Calculated properties

MACE-MPA-0+D3(BJ) (machine-learned potential) predicts that MgZn3O4 in Amm2 has an average volume per atom of 13 Å^3/atom.
GGA-PBE gives trigonal InAl2 in P-3m1, trigonal an average volume per atom of 20 Å^3/atom.
GGA-PBEsol gives monoclinic TaVH in Cm, monoclinic an average volume per atom of 11 Å^3/atom.
GGA-PBEsol predicts that NiPd3Ge2Si2 in Pm has an average volume per atom of 15 Å^3/atom.
GGA-PBE gives monoclinic WMoN in P2/m, monoclinic an average volume per atom of 12 Å^3/atom.
Experimentally, InS (Pnnm) has a volume of 23.29 Å³/atom (diffraction). PET-OMat-S (machine-learned potential) predicts that tetragonal InS (indium monosulfide) in I4/mcm, tetragonal has an average volume per atom of 26 Å^3/atom.
SevenNet-0 (machine-learned potential) gives monoclinic InGa2ScO6 in Cm, monoclinic an average volume per atom of 13 Å^3/atom.
PET-OMAD-S+D3(BJ) (machine-learned potential) predicts that orthorhombic ordered Ga0.2Al0.8P in Imm2, orthorhombic has an average volume per atom of 20 Å^3/atom.
In the lab, GeO2 (P3121) shows a volume of 13.53 Å³/atom (diffraction). GGA-PBE gives quartz-type germanium oxide an average volume per atom of 14 Å^3/atom.
PET-OMAD-S (machine-learned potential) gives Ta2AsP in Amm2 an average volume per atom of 16 Å^3/atom.
Experimentally, MoO2 (P42/mnm) has a volume of 11.02 Å³/atom (diffraction). GGA-PBE gives rutile MoO2 in P42/mnm an average volume per atom of 12 Å^3/atom.
optB88-vdW gives monoclinic CdGeZn2Sn2O8 in C2/m, monoclinic an average volume per atom of 13 Å^3/atom.
Measurements on VB (Cmcm) find a volume of 9.43 Å³/atom (diffraction). PET-MAD-S 1.6 (machine-learned potential) gives VB in Fm-3m an average volume per atom of 10 Å^3/atom.
Experimentally, PbSe (Fm-3m) has a volume of 28.45 Å³/atom (120 K, diffraction). rev-vdW-DF2 gives rock-salt PbSe in Fm-3m an average volume per atom of 29 Å^3/atom.
SevenNet-0 (machine-learned potential) predicts that orthorhombic TaW in Cmmm, orthorhombic has an average volume per atom of 17 Å^3/atom.
r²SCAN gives tetragonal NaHg2SI in P4/mmm, tetragonal an average volume per atom of 31 Å^3/atom.
As measured, GaTe (C2/m) has a volume of 29.94 Å³/atom (diffraction). rev-vdW-DF2 gives epsilon-GaTe in P-6m2 an average volume per atom of 31 Å^3/atom.
GGA-PBEsol predicts that tetragonal ordered PbSe0.2Te0.8 in I4/mmm, tetragonal has an average volume per atom of 32 Å^3/atom.
PET-OMAD-S (machine-learned potential) gives orthorhombic YSc3Ga2N6 in Pmm2, orthorhombic an average volume per atom of 11 Å^3/atom.
Measurements on GeBi2Te4 (R-3m) find a volume of 29.61 Å³/atom (diffraction). DFT-LDA predicts that GeBi2Te4 in R-3m has an average volume per atom of 31 Å^3/atom.
r2SCAN+D3(BJ) gives Ga4Se3S in Cm an average volume per atom of 24 Å^3/atom.
r²SCAN predicts that trigonal In6PN5 in P31m, trigonal has an average volume per atom of 17 Å^3/atom.
GGA-PBEsol gives orthorhombic AuCu2Sn in Cmcm, orthorhombic an average volume per atom of 15 Å^3/atom.
GGA-PBEsol gives hexagonal Ni3Ge2 in P-6m2, hexagonal an average volume per atom of 13 Å^3/atom.